Simulation summary

With GGA-PBEsol, we obtain for Ga2AlBN4 (space group Pm) (-3% biaxial strain in the (001) plane, other dimensions held) (remark: doubtful) a hole mass (harmonic mean over directions) of 0.615 m_e. With rigid-ion Morse (force field), we obtain for rhombohedral MgZnSi$_2$O$_6$ (space group R3) a bulk modulus of 194 GPa. Calculations on tetragonal SrSnO$_3$ (space group P4/mbm) ((001) biaxial strain, ε = +1.6%) with MACE-MPA-0 (machine-learned potential) yield a volume of 14.0 Å³/atom. When unstrained SrSnO3 (Pnma) is measured, the volume is 13.13 Å³/atom (diffraction). Calculations on Ruddlesden–Popper Sr$_3$Ru$_2$O$_7$ (space group I4/mmm) (uniaxial [100] strain of +2%, laterally clamped) with GGA-PBE (remark: doubtful) yield an energy relative to the unstrained cell of 4.189 meV/atom. With PET-OMAD-S (machine-learned potential), we obtain for InAlSe3 (space group P63/mmc) an energy of formation of -0.55 eV/atom. Calculations on a 2D sheet of In$_6$Se$_5$S (-1% in-plane biaxial strain) with PET-MAD-S 1.6 (machine-learned potential) yield an energy relative to the unstrained cell of 1.623 meV/atom and a mean in-plane stress, positive in tension of -0.769 N/m. Calculations on monoclinic W$_2$Mo$_2$Se$_3$Te$_5$ (space group Pm) with rev-vdW-DF2 yield an energy of formation of -0.26 eV/atom. Calculations on orthorhombic TaWSi$_4$ (space group Cmmm) with PET-OMAD-S (machine-learned potential) yield an energy of formation of -0.46 eV/atom. Calculations on rhombohedral InBAs$_2$ (space group R3m) with r2SCAN meta-GGA yield a volume of 20.8 Å³/atom. Calculations on Rh4SnAs (space group R-3m) with GGA-PBEsol yield a density of 10.11 g/cm³, a mean distance to the nearest neighbour of 2.454 Å, a lattice constant a of 4.123 Å, a lattice constant c of 20.26 Å and a mean distance from the Sn site to its 8 nearest neighbours of 2.595 Å. With r2SCAN+rVV10, we obtain for rock-salt CdS (space group Fm-3m) (started as rocksalt) (remark: doubtful: it includes the strain energy of another functional's geometry) an energy relative to the zinc blende structure of 40.03 meV/atom. Calculations on orthorhombic Au$_3$CuSn$_2$ (space group Immm) with r2SCAN meta-GGA yield an energy of formation of -0.06 eV/atom. With GGA-PBE, we obtain for tetragonal La$_2$CrO$_6$ (space group I-42m) ((001) biaxial strain, ε = -1.5%) a lattice constant a of 4.234 Å, a lattice constant c of 15.86 Å, a density of 4.974 g/cm³, a mean distance to the nearest neighbour of 1.993 Å, a shortest distance from La to its first shell of neighbours of 2.420 Å and a longest distance from La to its first shell of neighbours of 2.458 Å. With SevenNet-0 (machine-learned potential), we obtain for trigonal W$_3$Co$_2$Ni (space group P-3m1) an elastic constant C11 of 334.1 GPa, an elastic constant C12 of 246.3 GPa, an elastic constant C13 of 198.9 GPa, an elastic constant C33 of 406.1 GPa and an elastic constant C44 of -33.50 GPa. Calculations on cubic Hf$_3$TiN$_4$ (space group Pm-3m) with GGA-PBEsol yield a density of states within about 0.2 eV of the Fermi level of 0.363 states/eV per atom. Calculations on monoclinic LaBi$_5$Al$_2$O$_{12}$ (space group Cm) with mBJ (remark: doubtful) yield a hole mass (harmonic mean over directions) of 2.598 m_e. Calculations on rhombohedral Bi$_8$Se$_9$ (space group R-3m) (keeping the Bi$_8$Te$_9$ lattice) with rVV10 yield a calculated band gap of 0.00 eV. With MACE-MPA-0 (machine-learned potential), we obtain for monoclinic Sn$_2$GeSi$_5$ (space group Cm) (remark: without LO-TO splitting) a top optical phonon of 395 cm-1. With GGA-PBEsol, we obtain for tetragonal Pr$_2$PdO$_4$ (space group I4/mmm) (keeping the Pr$_2$CuO$_4$ lattice) a mean distance to the nearest neighbour of 2.151 Å and a mean distance from the Pd site to its 4 nearest neighbours of 1.955 Å. Calculations on Na5InGe2 (space group P21/m) (+1.6% uniaxial strain along [100]) with GGA-PBEsol yield a calculated band gap of 0.00 eV. Calculations on KYTiTaO6 (space group P4mm) with DFT-LDA (remark: doubtful: it includes the strain energy of another functional's geometry) yield an energy of formation of -3.39 eV/atom. Calculations on tetragonal NaO (space group P4$_2$/mmc) with RPBE yield a calculated band gap of 0.00 eV. With DFT-LDA, we obtain for chalcopyrite AgGaSe$_2$ (space group I-42d) an elastic constant C33 of 78.42 GPa, an elastic constant C44 of 26.29 GPa, a Poisson's ratio (Hill average) of 0.361, a longitudinal speed of sound in a polycrystal of 4.005 km/s, a transverse speed of sound in a polycrystal of 1.868 km/s and an elastic Debye temperature of 217.8 K. Experiment gives AgGaSe2 (I-42d) a C33 of 70.7 GPa (inelastic neutron scattering), a C44 of 21.2 GPa (inelastic neutron scattering) and a Debye temperature of 156 K (chalcopyrite). Calculations on orthorhombic BaPbTi$_2$O$_6$ (space group Pmm2) (+1.6% equibiaxial strain in (010), other strain components zero) with GGA-PBE (remark: doubtful: it relaxed to a cell whose proportions differ from the given one's by over 8%) yield a mean electron mass of 0.90 m_e.